DFT results

orthorhombic Ti2HfVGe4Si4 in C222, #21 / r2SCAN / atomic volume: 15.0 A^3/atom
orthorhombic tantalum pentoxide in Cmmm, #65 / PET-MAD-S 1.6 (machine-learned potential) / atomic volume: 13.8 A^3/atom; vs expt.: Ta2O5 (Pmmm): volume = 12.73 Å³/atom (diffraction)
monoclinic In2Sc3GaN6 in Cm, #8 / MACE-MPA-0 (machine-learned potential) / atomic volume: 14.5 A^3/atom
monoclinic W2S3Se in Cm, #8 / PBE+D3(BJ) / atomic volume: 18.0 A^3/atom
Mn3VAl2B4 in Cm / r2SCAN / atomic volume: 9.2 A^3/atom
orthorhombic CuAgO in Cmme, #67 / r2SCAN / atomic volume: 15.1 A^3/atom
monoclinic Pt2GeSi in P2_1/c, #14 / PET-OMAD-S (machine-learned potential) / atomic volume: 15.5 A^3/atom
HfPt3Se8 in P2/m / PBE+D3(BJ) / atomic volume: 21.5 A^3/atom
Th in Fm-3m / PBEsol / atomic volume: 30.5 A^3/atom; vs expt.: volume = 32.86 Å³/atom (diffraction)
Al5GaP3As3 in P31m / SevenNet-0 (machine-learned potential) / atomic volume: 22.2 A^3/atom
BaSrTe2O6 in Pm / SevenNet-0+D3(BJ) (machine-learned potential) / atomic volume: 17.6 A^3/atom
orthorhombic Cs2PdHgI5Cl in Fmm2, #42 / SevenNet-0 (machine-learned potential) / atomic volume: 43.3 A^3/atom
tetragonal ScCdGaC2 in P-4m2, #115 / PBE / atomic volume: 15.9 A^3/atom
monoclinic Bi4Sb2Te9 in C2/m, #12 / PET-OMAD-S+D3(BJ) (machine-learned potential) / atomic volume: 30.9 A^3/atom
ferroelectric lithium tantalate / vdW-DF2 / atomic volume: 11.3 A^3/atom; vs expt.: volume = 10.57 Å³/atom (293 K, diffraction)
cubic manganese in Fm-3m, #225 / MEAM (force field) / atomic volume: 12.5 A^3/atom; vs expt.: Mn (I-43m): volume = 12.20 Å³/atom (diffraction)
hexagonal Ag2O in P-3m1 / r2SCAN / atomic volume: 14.2 A^3/atom; vs expt.: Ag2O (Pn-3m): volume = 17.50 Å³/atom (diffraction)
Janus SnSSe in P3m1 / r2SCAN+D3(BJ)-ATM / atomic volume: 24.9 A^3/atom
rhombohedral SnGe3 in R3m, #160 / SevenNet-l3i5 (machine-learned potential) / atomic volume: 26.3 A^3/atom
orthorhombic NbW4 in Fmmm, #69 / MACE-MPA-0 (machine-learned potential) / atomic volume: 16.4 A^3/atom
monoclinic W2SSe3 in P2/m, #10 / SevenNet-l3i5+D3(BJ) (machine-learned potential) / atomic volume: 19.3 A^3/atom
tetragonal strontium titanate / PET-OMat-S (machine-learned potential) / atomic volume: 12.2 A^3/atom; vs expt.: volume = 11.84 Å³/atom (diffraction)
ZrO2 in P42/nmc / PET-OMat-S+D3(BJ) (machine-learned potential) / atomic volume: 11.3 A^3/atom; vs expt.: volume = 11.16 Å³/atom (diffraction)
cubic MoNiSi in F-43m, #216 / PET-OMat-S (machine-learned potential) / atomic volume: 14.5 A^3/atom
Ti4Co4Sb3As in P-43m / PBE / atomic volume: 16.5 A^3/atom
wurtzite zinc sulfide in P6_3mc, #186 / PET-OMAD-S (machine-learned potential) / atomic volume: 19.2 A^3/atom; vs expt.: volume = 19.81 Å³/atom (diffraction)
orthorhombic Na2AgAuTeSe in Pmm2, #25 / PET-MAD-S 1.6 (machine-learned potential) / atomic volume: 23.8 A^3/atom
orthorhombic In3PAsSb in Imm2, #44 / LDA / atomic volume: 28.2 A^3/atom
orthorhombic IrMoO5 in Amm2, #38 / PBE / atomic volume: 13.2 A^3/atom
orthorhombic TaWC2 in Pmm2, #25 / PBE / atomic volume: 11.1 A^3/atom
tetragonal FeCoNi in I4mm, #107 / PET-OMat-S (machine-learned potential) / atomic volume: 11.1 A^3/atom
hexagonal Cs2Mg2Br3I3 in P-6m2, #187 / PET-OMat-S (machine-learned potential) / atomic volume: 40.2 A^3/atom